* tetragonal V2FePt9 intermetallic (space group P4/mmm): r2SCAN+rVV10 (remark: doubtful: it includes the strain energy of another functional's geometry) formation energy per atom -0.4 eV per atom
* Cs2KGaF6 (space group Fm-3m): HSE06 calculated bandgap energy 8.7 eV
* orthorhombic niobium vanadium nitride (NbVN2) (space group Pmm2), +0.5% [010] uniaxial strain: SevenNet-0 (machine-learned potential) strain energy per atom 0.262 meV per atom, applied uniaxial stress (σ > 0 for tension) 1.683 GPa
* tetragonal AgLiCdSiS4 (space group I-4): GAM electron effective mass 0.29 m_e
* tetragonal cesium tantalum oxide (Cs3TaO4) (space group I-42m): HSE06 calculated direct gap Eg,dir 4.594 eV, hole eff. mass (directional harmonic avg.) 2.526 m_e
* rhombohedral Cd4STe3 (space group R3m): PBEsol calculated direct gap Eg,dir 0.200 eV
* hexagonal W3Co2Al3 intermetallic (space group P-62m), (11-20) biaxial strain, ε = +2.4%: SOGGA average DOS within approximately ±0.2 eV of the Fermi level 0.725 states/eV per atom, strain energy per atom 15.49 meV per atom, half-trace of the in-plane stress tensor (compression negative) 7.422 GPa
* monoclinic La4SiGeBr4 (space group P2/m), [100], [010] shear strain component = +1.2%: B1WC calculated bandgap energy 0.9 eV
* orthorhombic Mg2Al intermetallic (space group Cmcm): SevenNet-l3i5 (machine-learned potential) average volume per atom 20 A^3/atom
* delta-TiH2 (space group Fm-3m): PET-MAD-S 1.6 (machine-learned potential) average volume per atom 7 A^3/atom; vs experiment: volume = 7.42 Å³/atom (diffraction)
* triclinic C26H12F6P2S4 (space group P-1): HSE06+D3(BJ) (remark: doubtful) electron effective mass 3.75 m_e
* monoclinic tantalum niobium nitride (TaNb3N4) (space group P21/m): rSCAN (remark: doubtful: it includes the strain energy of another functional's geometry) formation energy per atom -1.2 eV per atom
* Fr2Bi3 (space group Fmmm): PBEsol formation energy per atom -0.3 eV per atom
* tetragonal Y3Pd2Mg intermetallic (space group P4/mmm): r2SCAN average DOS within approximately ±0.2 eV of the Fermi level 0.648 states/eV per atom
* LaLuAl2O6 (space group P-3m1), at 10 GPa: DD-RSH-CAM calculated bandgap energy 6.7 eV
* Cu3SbSe4 (space group I-42m): BLYP average DOS within approximately ±0.2 eV of the Fermi level 0.309 states/eV per atom